We ran rev-vdW-DF2 on BaLa$_2$Pt [R3m] and found that its density of states within about 0.2 eV of the Fermi level is 1.417 states/eV per atom and its mean Fermi velocity is 1.616 10⁵ m/s.
We ran GGA-PBEsol on YMo$_5$ [P4/mmm] and found that its volume is 16.9 Å³/atom.
We ran r²SCAN on Ga$_3$Al$_2$Bi$_3$Sb$_2$ [C2] (biaxially strained by +1.6% in the (001) plane) and found that its lattice constant a is 14.24 Å, its lattice constant b is 6.376 Å, its lattice constant c is 9.983 Å, its density is 5.979 g/cm³, its mean distance to the nearest neighbour is 2.708 Å and its shortest distance from Ga to its first shell of neighbours is 2.682 Å.
As measured, unstrained PtGe2 (Pnnm) has a volume of 17.39 Å³/atom (diffraction). We ran r²SCAN on PtGe$_2$ (platinum digermanide) [Pnnm] (biaxially strained by +1% in the (001) plane) and found that its volume is 17.8 Å³/atom.